DFT results

| formula | space group | case | method | remark | highest phonon wavenumber at q = 0 (without LO–TO splitting) [cm-1] | experiment |
|---|---|---|---|---|---|---|
| Ti | P6/mmm | - | GGA-PBEsol | without LO-TO splitting | 224 | - |
| hexagonal close-packed yttrium | - | +1% biaxial strain in the (0001) plane | GGA-PBEsol | without LO-TO splitting | 158 | - |
| NaCl-type yttrium antimonide | - | - | BLYP | without LO-TO splitting | 139 | - |
| zinc-blende gallium(III) nitride | F-43m | - | PET-OMAD-S (machine-learned potential) | without LO-TO splitting | 530 | highest zone-centre phonon = 552 cm⁻¹ |
| L12 ScGa3 | - | - | GGA-PBE | without LO-TO splitting | 238 | - |
| LiPO3 (lithium metaphosphate) | R-3c | - | GGA-PBEsol | without LO-TO splitting | 1212 | - |
| rock-salt YS | Fm-3m | - | LDA | without LO-TO splitting | 309 | - |
| VRuN | P4/nmm | - | PET-OMAD-S (machine-learned potential) | without LO-TO splitting | 598 | - |
| CdZn3S4 | Cm | - | PET-OMAD-S (machine-learned potential) | without LO-TO splitting | 328 | - |
| Au1 Cu1 In1 | F-43m | - | GGA-PBEsol | without LO-TO splitting | 159 | - |
| Cs2NiF6 (cesium hexafluoronickelate(IV)) | Fm-3m | - | GGA-PBEsol | without LO-TO splitting | 627 | - |
| B1 In2 P1 Sb2 | I-4m2 | - | PET-OMAD-S (machine-learned potential) | without LO-TO splitting | 481 | - |
| rock-salt ScN | Fm-3m | at 6 GPa | GGA-PBEsol | without LO-TO splitting | 330 | ScN (Fm-3m): highest zone-centre phonon = 340.7 cm⁻¹ (film, spectroscopic ellipsometry) |
| NbTa2 | P-3m1 | on the lattice of NbMo2 | GGA-PBEsol | without LO-TO splitting | 209 | - |
| WC-type niobium mononitride | - | - | r²SCAN | without LO-TO splitting | 535 | - |
| antifluorite rubidium sulphide | - | - | GGA-PBEsol | without LO-TO splitting | 146 | - |
| zinc-blende AlAs | F-43m | - | GGA-PBEsol | without LO-TO splitting | 353 | highest zone-centre phonon = 363 cm⁻¹ (zinc blende, Raman) |
| beta-cobalt aluminide | - | - | EAM (force field) | without LO-TO splitting | 373 | - |
| TaNbGe | P3m1 | - | r²SCAN | without LO-TO splitting | 279 | - |
| zinc-blende ZnO | - | at 8 GPa | GGA-PBEsol | without LO-TO splitting | 425 | ZnO (P63mc) at ambient pressure: highest zone-centre phonon = 551.7 cm⁻¹ (single crystal, 10 K, inelastic neutron scattering) |
| B1 Ga1 P2 | P3m1 | - | LDA | without LO-TO splitting | 716 | - |
| wurtzite boron phosphide | - | at 4 GPa | GGA-PBEsol | without LO-TO splitting | 826 | BP (zinc blende, F-43m) at ambient pressure: highest zone-centre phonon = 794 cm⁻¹ (300 K, Raman scattering) |
| C (carbon) | Fd-3m | - | PET-OMAD-S (machine-learned potential) | without LO-TO splitting | 1272 | highest zone-centre phonon = 1332 cm⁻¹ (diamond, single crystal, Raman) |
| NaCl-type strontia | - | -1% biaxial strain in the (111) plane | GGA-PBEsol | without LO-TO splitting | 215 | unstrained SrO (Fm-3m): highest zone-centre phonon = 227 cm⁻¹ (infrared dielectric response) |
| cubic rhenium trioxide | - | - | GGA-PBEsol | without LO-TO splitting | 716 | - |
| AlB2-type titanium diboride | P6/mmm | at 5 GPa | PET-OMAD-S (machine-learned potential) | without LO-TO splitting | 908 | - |
| ZrTaB2 | P4/mmm | - | GGA-PBEsol | without LO-TO splitting | 639 | - |
| Si1 Tc1 | P213 | - | GGA-PBEsol | without LO-TO splitting | 439 | - |
| CsCl-type IrGa | Pm-3m | on the lattice of IrAl | GGA-PBEsol | without LO-TO splitting | 195 | - |
| layered LCO | R-3m | - | GGA-PBEsol | without LO-TO splitting | 586 | highest zone-centre phonon = 595 cm⁻¹ (rhombohedral layered, Raman spectroscopy) |
| La1 Zn1 | Pm-3m | - | PET-OMat-S (machine-learned potential) | without LO-TO splitting | 113 | - |
| N3 Ta2 W1 | P-6 | - | r²SCAN | without LO-TO splitting | 665 | - |